First-principles data

Q: What does r2SCAN give for CsCl-type MnPd (remark: not the ground state)?
A: The lattice parameter a is 3.111 Å, the ρ is 8.901 g/cm^3, the mean nearest-neighbour (NN) spacing is 2.694 Å, the shortest Pd nearest-neighbour distance is 2.694 Å and the maximum distance from Pd to its first-shell neighbors is 2.694 Å.
Experimentally, it has a = 3.15 Å (diffraction).

Task: estimate the HSE06 result for rhombohedral LiFeZrSnO6 in #146 (remark: not the ground state).
Answer: formation energy per atom -2.24 eV/atom

Task: estimate the optB86b-vdW result for Zn3STeSe in Cc (remark: doubtful: it includes the strain energy of another functional's geometry).
Answer: formation energy per atom -0.64 eV/atom

Q: What does MACE-MPA-0 (machine-learned potential) give for tetragonal Au2Ag in #139?
A: The volume per atom is 18.2 Å³ per atom.

Task: estimate the SevenNet-l3i5 (machine-learned potential) result for orthorhombic Ir2Rh in #71 (remark: without LO-TO splitting).
Answer: maximum zone-center phonon frequency (no LO-TO splitting) 171 cm^-1

Task: estimate the PET-MAD-S 1.6 (machine-learned potential) result for wurtzite InP in #186 (+1.5% uniaxial strain along [1-100]).
Answer: lowest optical phonon frequency at Γ (imaginary shown as negative) 54.24 cm^-1, average κ_L at room temperature 65.06 W/(m·K), lattice thermal conductivity perpendicular to the c axis at room temperature 65.43 W/(m·K), c-axis lattice thermal conductivity at room temperature 64.31 W/(m·K) and average κ_L at room temperature (isotopically pure) 65.52 W/(m·K)
Experimentally, unstrained InP (F-43m) has a thermal conductivity of 67 W/(m K) (298 K). Experimentally, unstrained InP (phase not stated) has a thermal conductivity of 0.68 W/(cm K) (substrate, typical value). Experimentally, unstrained InP (zincblende, F-43m) has a thermal conductivity of 70 W/(m K) (298 K).

Task: estimate the PBEsol result for HfZr3Pb8 in Cm.
Answer: density of states within about 0.4 eV of the Fermi energy 0.446 states/eV per atom, highest Γ-point phonon frequency of the simulation cell 158.8 cm^-1 and enthalpy of mixing ΔH_mix from the Cmcm end members ZrPb2 and HfPb2 0.140 meV/atom

Q: What does SOGGA11 give for tetragonal ZrTa3Si4Te4 in #107 (remark: doubtful: it includes the strain energy of another functional's geometry)?
A: The formation energy per atom is -0.56 eV/atom.

Task: estimate the r2SCAN result for NaKPdC2 in P3m1 (remark: without LO-TO splitting).
Answer: maximum zone-center phonon frequency (no LO-TO splitting) 1871 cm^-1

Q: What does PBEsol give for wurtzite BeO in P63mc (+5.4% shear strain between [0001] and [1-100]) (remark: without LO-TO splitting)?
A: The maximum zone-center phonon frequency (no LO-TO splitting) is 874 cm^-1.
In experiments on unstrained BeO (bromellite, P63mc), the highest zone-centre phonon is 1097 cm⁻¹ (Raman).

Q: What does MACE-MPA-0 (machine-learned potential) give for rhombohedral Cu5Sn in #155?
A: The volume per atom is 13.6 Å³ per atom.

Task: estimate the LDA result for monoclinic Cd2AgZn in #6 (remark: doubtful).
Answer: Fermi velocity averaged over the Fermi surface 11.20 10⁵ m/s